DFT results

[DD-r²SCANH with spin-orbit coupling] double perovskite Sr2AlTaO6 (Fm-3m): calculated band gap = 6.2 eV
[HSE06] ZrTaP2 (P6_3/mmc): calculated band gap = 0.0 eV
[HSE06] PbMgGe2O6 (C2/c): calculated band gap = 4.5 eV
[HSE06] RaSrHf2O6 (Imm2): calculated band gap = 5.5 eV
[PBE] Ti5ZnIn3 (P63/mcm): calculated band gap = 0.0 eV
[r2SCAN] La3Al (Pmmn): calculated band gap = 0.0 eV [experimental value: La3Al (P63/mmc): band gap 0 eV (a metal, no gap)]
[an optimally tuned hybrid with spin-orbit coupling] NaCuTe (I4mm): calculated band gap = 2.0 eV
[HSE06] LiAl(CO3)2 (C2/c): calculated band gap = 7.0 eV
[HSE06] ScAsO3 (R-3): calculated band gap = 4.2 eV
[GW (G₀W₀@r²SCAN)] matlockite (PbClF) (P4/nmm), start: r²SCAN: calculated band gap = 5.4 eV [experimental value: band gap 5.2 eV (single crystal, reflection spectroscopy)]
[PBE] hexagonal VSi2: calculated band gap = 0.0 eV [experimental value: band gap 0 eV (a metal, no gap)]
[DD-r²SCANH with spin-orbit coupling] LuCuSe2 (P3m1): calculated band gap = 2.0 eV